C13H11ClN2OPt (P-1)
functional: r²SCAN with spin–orbit coupling
r2SCAN E_g w/ SOC: 1.06 eV

RbLiPb2Cl6 (rubidium lithium lead chloride) (R3)
functional: r²SCAN with spin–orbit coupling
r2SCAN E_g w/ SOC: 2.71 eV

Cs3Pb2CdCl9 (cesium lead cadmium chloride) (P-3m1)
functional: r²SCAN with spin–orbit coupling
r2SCAN E_g w/ SOC: 2.63 eV

TiSnCl6 (C2/m)
functional: r²SCAN with spin–orbit coupling
r2SCAN E_g w/ SOC: 1.04 eV

Zn4Te3Se (P-43m)
functional: r²SCAN with spin–orbit coupling
r2SCAN E_g w/ SOC: 1.38 eV

La5C2I9 (P-1)
functional: r²SCAN with spin–orbit coupling
r2SCAN E_g w/ SOC: 1.57 eV

Li2PtO3 (lithium platinum oxide) (C2/m)
functional: r²SCAN with spin–orbit coupling
r2SCAN E_g w/ SOC: 2.35 eV
experimental value: band gap = 2.3 eV (UV-visible reflectance)

LiIn2GaF6 (lithium indium gallium fluoride) (Fm-3m)
functional: r²SCAN with spin–orbit coupling
r2SCAN E_g w/ SOC: 3.20 eV

Ba3TeO4Br2 (Amm2)
functional: r²SCAN with spin–orbit coupling
r2SCAN E_g w/ SOC: 3.69 eV

K3YAs2O6 (P-3m1)
functional: r²SCAN with spin–orbit coupling
r2SCAN E_g w/ SOC: 3.98 eV

RbNaGa2H8 (rubidium sodium gallium hydride) (R-3)
functional: r²SCAN with spin–orbit coupling
r2SCAN E_g w/ SOC: 5.63 eV

BaCaPb2Cl8 (barium calcium lead chloride) (Pmmm)
functional: r²SCAN with spin–orbit coupling
r2SCAN E_g w/ SOC: 3.22 eV

CuSnBr3 (C2/m)
functional: r²SCAN with spin–orbit coupling
r2SCAN E_g w/ SOC: 1.56 eV

RbKTlCl3 (P21/m)
functional: r²SCAN with spin–orbit coupling
r2SCAN E_g w/ SOC: 3.30 eV

Ag3GeP7 (P2_1/m)
functional: r²SCAN with spin–orbit coupling
r2SCAN E_g w/ SOC: 0.38 eV

C30H32N6O2 (P-1)
functional: r²SCAN with spin–orbit coupling
r2SCAN E_g w/ SOC: 3.10 eV

Cs2AgZn(SCN)5 (Pmn21)
functional: r²SCAN with spin–orbit coupling
r2SCAN E_g w/ SOC: 3.34 eV

ZrSn2Cl8 (zirconium tin chloride) (C2/m)
functional: r²SCAN with spin–orbit coupling
r2SCAN E_g w/ SOC: 2.61 eV

Ba2IrNbO6 (barium iridium niobium oxide) (Fm-3m)
functional: r²SCAN with spin–orbit coupling
r2SCAN E_g w/ SOC: 1.54 eV

RbNaCdTe2 (I-4m2)
functional: r²SCAN with spin–orbit coupling
r2SCAN E_g w/ SOC: 1.40 eV

beta-NaCaAlF6
functional: r²SCAN with spin–orbit coupling
r2SCAN E_g w/ SOC: 8.17 eV

Y(OH)2F (P2_1/m)
functional: r²SCAN with spin–orbit coupling
r2SCAN E_g w/ SOC: 5.30 eV

Hf2V2O8(SO4) (Cc)
functional: r²SCAN with spin–orbit coupling
r2SCAN E_g w/ SOC: 3.45 eV

Li2PbSiS4 (I-42m)
functional: r²SCAN with spin–orbit coupling
r2SCAN E_g w/ SOC: 1.74 eV
experimental value: band gap = 2.51 eV (tetragonal)

Ag2HgCl4 (silver mercury chloride) (I-42m)
functional: r²SCAN with spin–orbit coupling
r2SCAN E_g w/ SOC: 1.46 eV

Ba4RhNBr2 (P2/m)
functional: r²SCAN with spin–orbit coupling
r2SCAN E_g w/ SOC: 0.60 eV

SrCuPS4 (I-4)
functional: r²SCAN with spin–orbit coupling
r2SCAN E_g w/ SOC: 2.23 eV

Sr2ScRhO5 (strontium scandium rhodium oxide) (Cmc2_1)
functional: r²SCAN with spin–orbit coupling
r2SCAN E_g w/ SOC: 1.36 eV

HgSeCl (P-1)
functional: r²SCAN with spin–orbit coupling
r2SCAN E_g w/ SOC: 0.86 eV

Rb2InP2S7 (C2/m)
functional: r²SCAN with spin–orbit coupling
r2SCAN E_g w/ SOC: 2.29 eV
experimental value: Rb2InP2S7 (alpha, monoclinic P2_1/n, P21/c): band gap = 3.23 eV (powder, 300 K, UV-vis diffuse reflectance)

AlGeBr5 (Cc)
functional: r²SCAN with spin–orbit coupling
r2SCAN E_g w/ SOC: 3.07 eV

Bi2ScAlO6 (bismuth scandium aluminum oxide) (P2_1/c)
functional: r²SCAN with spin–orbit coupling
r2SCAN E_g w/ SOC: 2.53 eV